C10H10CdCl4N2 (C2/c): theory against experiment

Volume
- experiment: 11.73 Å³/atom (173 K, diffraction)
- calculated, r2SCAN+rVV10: 11.47 Å³/atom